With r²SCAN, we obtain for scheelite-type calcium molybdate (No. 88) (remark: without LO-TO splitting) a top zone-centre optical mode of 895 1/cm. Experiment gives it a highest zone-centre phonon of 880 cm⁻¹ (scheelite, powder, Raman). With SevenNet-l3i5 (machine-learned potential), we obtain for MgCu2SnSe3Te (Cm) (remark: without LO-TO splitting) a top zone-centre optical mode of 271 1/cm. Calculations on LiYPtPb (No. 216) with vdW-DF-cx (remark: without LO-TO splitting) yield a top zone-centre optical mode of 299 1/cm. With rVV10, we obtain for HfSSe (No. 11) (remark: without LO-TO splitting) a top zone-centre optical mode of 298 1/cm. Calculations on Ba2SrGa2O6 (No. 12) with SevenNet-0 (machine-learned potential) (remark: without LO-TO splitting) yield a top zone-centre optical mode of 692 1/cm. Calculations on linzhiite (iron disilicide) (-2.4% biaxial strain in the (001) plane) with GGA-PBEsol (remark: without LO-TO splitting) yield a top zone-centre optical mode of 553 1/cm. With GGA-PBEsol, we obtain for Sr2ZrSnO6 (No. 6) (remark: without LO-TO splitting) a top zone-centre optical mode of 744 1/cm. Calculations on CuAlSn (No. 216) with PET-OMat-S (machine-learned potential) (remark: without LO-TO splitting) yield a top zone-centre optical mode of 203 1/cm. Calculations on Ca2MoO5 (No. 5) (at 6 GPa) with HSE (remark: without LO-TO splitting) yield a top zone-centre optical mode of 861 1/cm. With r²SCAN, we obtain for Zn6S2Se3Te (No. 156) (remark: without LO-TO splitting) a top zone-centre optical mode of 331 1/cm. Calculations on NaFeO6I (P312) with LDA+U (remark: doubtful: it relaxed to a cell whose proportions differ from the given one's by over 8%; without LO-TO splitting) yield a top zone-centre optical mode of 656 1/cm. Calculations on TaPd (No. 129) (-3% biaxial strain in the (001) plane) with GGA-PBEsol (remark: without LO-TO splitting) yield a top zone-centre optical mode of 209 1/cm. Calculations on Lu2NBi (P4/nmm) (on the lattice of La2NBi) with MACE-MPA-0 (machine-learned potential) (remark: without LO-TO splitting) yield a top zone-centre optical mode of 491 1/cm. With PET-MAD-S 1.6 (machine-learned potential), we obtain for Mg2In (No. 139) (remark: without LO-TO splitting) a top zone-centre optical mode of 222 1/cm. Calculations on In2Ga4P3Sb3 (No. 156) (on the lattice of In2Ga4As3Sb3) with GGA-PBEsol (remark: without LO-TO splitting) yield a top zone-centre optical mode of 326 1/cm. With GGA-PBEsol, we obtain for SrMgAsO4F (No. 15) (remark: without LO-TO splitting) a top zone-centre optical mode of 820 1/cm. With r²SCAN, we obtain for MnPt2 (Immm) (remark: not the ground state; without LO-TO splitting) a top zone-centre optical mode of 211 1/cm. Calculations on FeAlF5 (Immm) with MACE-MPA-0 (machine-learned potential) (remark: without LO-TO splitting) yield a top zone-centre optical mode of 635 1/cm. With r²SCAN, we obtain for LaAgSn (No. 186) (remark: without LO-TO splitting) a top zone-centre optical mode of 153 1/cm. With LDA, we obtain for ZrCuIn (No. 216) (on the lattice of ZrAuIn) (remark: without LO-TO splitting) a top zone-centre optical mode of 174 1/cm. Calculations on TeBr3 (No. 8) with optB88-vdW (remark: without LO-TO splitting) yield a top zone-centre optical mode of 208 1/cm. Calculations on tetracobalt nitride (No. 221) (-2% uniaxial strain along [111]) with r²SCAN (remark: without LO-TO splitting) yield a top zone-centre optical mode of 671 1/cm. Calculations on Mg2Sc2Cu (No. 139) (-1.5% uniaxial strain along [100]) with GGA-PBEsol (remark: without LO-TO splitting) yield a top zone-centre optical mode of 259 1/cm. Calculations on SnC2N4 (No. 224) with vdW-DF3-opt2 (remark: without LO-TO splitting) yield a top zone-centre optical mode of 2385 1/cm.